Calculated properties

formula	symmetry	system	method	volume [Å³ per atom]	expt.
Eu<sub>7</sub>O<sub>7</sub>Br<sub>4</sub>	R3m	-	GGA-PBE	21.4	-
CuYbAs	P-62m	-	r²SCAN	18.3	-
K5Na2O2F3	I4/mmm	-	r²SCAN	18.0	-
Li<sub>3</sub>K<sub>4</sub>As<sub>7</sub>Te<sub>7</sub>O<sub>42</sub>	P3	-	r2SCAN+rVV10	13.8	-
Cu<sub>4</sub>Pt<sub>5</sub>As	P-1	-	r²SCAN	13.8	-
Cs2KLaF6	Fm-3m	-	r²SCAN	22.9	-
IrSiP<sub>3</sub>H<sub>4</sub>	Cm	-	r²SCAN	12.1	-
Fe<sub>3</sub>BaGe<sub>5</sub>	P6/mmm	-	r²SCAN	20.0	-
ThNH	F-43m	-	r²SCAN	14.6	-
Bi<sub>2</sub>Ba<sub>2</sub>Ra<sub>7</sub>S<sub>6</sub>	Imm2	-	r2SCAN+rVV10	41.4	-
Cu<sub>2</sub>KCl<sub>3</sub>	Cmcm	-	r²SCAN	23.5	-
Pb<sub>3</sub>I<sub>2</sub>O<sub>6</sub>F<sub>4</sub>	C2/m	-	r2SCAN+rVV10	17.5	-
Ru<sub>2</sub>SrSb<sub>2</sub>	I4/mmm	-	r²SCAN	22.7	-
IrNb<sub>2</sub>Ta<sub>3</sub>B<sub>2</sub>	Amm2	-	r²SCAN	14.2	-
Ni3Bi2S2	Imma	no spin	r²SCAN	18.1	Ni3Bi2S2 (C2/m): volume = 18.28 Å³/atom (diffraction)
CoSeS	P2<sub>1</sub>3	-	r²SCAN	15.5	-